Calculated properties

Within DD-RSH-CAM, SrLa2Te2F4 (I4/mmm) (on the lattice of SrLa2Se2F4) is found to have a theoretical energy band gap of 1.37 eV.
Within r²SCAN, BaPtZn (Cmcm) is found to have an average volume per atom of 26.0 A^3/atom.
Within r²SCAN, YInW2O8 (P-3m1) is found to have an average volume per atom of 19.4 A^3/atom.
lithium fluorosilicate (P-31m) was studied in PBEsol (remark: without LO-TO splitting), where its highest-frequency Γ mode without LO–TO splitting equals 687 cm^-1.
Within SevenNet-l3i5 (machine-learned potential), Al5 Ta1 (Cm) is found to have a heat of formation of -0.15 eV per atom.
Au1 H1 K2 (R-3m) was studied in PET-MAD-S 1.6 (machine-learned potential), where its elastic tensor component C44 equals 13.03 GPa, its polycrystalline Poisson's ratio ν (Hill average) equals 0.234, its longitudinal wave speed cL in a polycrystal equals 2.542 km s⁻¹, its polycrystalline shear wave velocity equals 1.497 km s⁻¹ and its elastic-constant Debye temperature TD equals 160.6 K.
Within PBEsol, Cu1 Lu1 O2 (R-3m) (+2% biaxial strain in (10-10), no Poisson relaxation) is found to have a ΔE vs. the undeformed cell of 12.29 meV atom⁻¹ and a mean in-plane stress σ∥ (positive = tensile) of 6.582 GPa.
Ge1 Hg1 Mg1 P4 Si1 (I-4) was studied in r²SCAN, where its average volume per atom equals 21.6 A^3/atom.
Within vdW-DF2, Al2 Cu1 Ni1 (P-6m2) (remark: doubtful: it includes the strain energy of another functional's geometry) is found to have a heat of formation of -0.27 eV per atom.
L12 Pt3Ni was studied in HSE06, where its theoretical energy band gap equals 0.00 eV.
Measurements on InBi (P4/nmm) find a Debye temperature of 120 K (single crystal, calorimetric, adiabatic heat-pulse calorimetry). zinc-blende indium bismuthide was studied in PBEsol, where its maximum phonon frequency at Γ (simulation cell) equals 141.2 cm^-1, its polycrystalline Poisson's ratio ν (Hill average) equals 0.322, its longitudinal wave speed cL in a polycrystal equals 2.788 km s⁻¹, its polycrystalline shear wave velocity equals 1.427 km s⁻¹ and its elastic-constant Debye temperature TD equals 141.6 K.
Within PBEsol, BaLaAgS3 (Cmcm) is found to have a heat of formation of -1.74 eV per atom.
Within PBEsol, As1 N6 Sb1 (R3) (remark: doubtful) is found to have a static dielectric constant of 15.9.
blue gold (AuIn2) was studied in LDA, where its density of electronic states g(E) within roughly 0.2 eV on either side of the Fermi level equals 0.341 states/eV per atom and its ⟨vF⟩ equals 11.68 10⁵ m/s.
As2 Ba1 Ca1 Cd1 (Cmc21) was studied in GW (G₀W₀@r²SCAN), where its theoretical minimum vertical band gap equals 1.335 eV.
Al1 In1 N4 Sc2 (R3m) was studied in PBEsol, where its heat of formation equals -1.25 eV per atom.